First-principles data

According to DFT-LDA, h-boron nitride (biaxially strained by +2% in the (0001) plane) has a volume of 9.1 Å³/atom. Measurements on unstrained BN (P63/mmc) find a volume of 9.04 Å³/atom (diffraction).
According to r2SCAN meta-GGA, phenacite-type germanium nitride has a volume of 12.3 Å³/atom.
At the PET-OMAD-S (machine-learned potential) level, 4H-SiC (P63mc) (-3.6% biaxial strain in the (0001) plane) shows a volume of 9.7 Å³/atom. In experiments on unstrained SiC (27-layer polytype, R3m), the volume is 10.34 Å³/atom (diffraction).
At the DFT-LDA level, Ga2Sb2Se3Te3 (C2/m) shows a volume of 26.7 Å³/atom.